Compound  Space group  Method  Cell volume per atom [Å3/atom]  lab value
Ba3MgRe2O9  P-3m1, no. 164  DFT-r2SCAN  13.2  -
Tl2CaF8  C2/m, no. 12  DFT-r2SCAN  15.5  -
ZrV4Ru5  P4/mmm  DFT-r2SCAN  14.2  -
Rh2HfSn  I4/mmm  DFT-r2SCAN  16.7  -
La6RhAg5  Cmmm, no. 65  DFT-r2SCAN  26.8  -
K2RhNp3O12  P1, no. 1  r2SCAN+U  17.6  -
Sr5In2As6  Pbam  r2SCAN+rVV10  28.3  -
strontium molybdate  C2/m, no. 12  DFT-r2SCAN  19.0  SrMoO4 (I41/a): volume 14.71 Å³/atom (diffraction)
CdH3SI3  Pm  r2SCAN+rVV10  28.6  -
W3FeB3  Cmcm, no. 63  DFT-r2SCAN  10.3  -
C14H8Mn2N2O10  P21/c, no. 14  r2SCAN+rVV10  10.3  -
ordered Sr0.75Ca0.25Po  Cmmm, no. 65  r2SCAN+rVV10  38.2  -
CaHfZn17  R3m, no. 160  DFT-r2SCAN  15.1  -
Am2Pd3AuSi4  P-4m2, no. 115  DFT-r2SCAN  17.8  -
ScGeO  P4/nmm, no. 129  DFT-r2SCAN  15.6  -
La4GaBiO  Cmcm, no. 63  r2SCAN+rVV10  28.8  -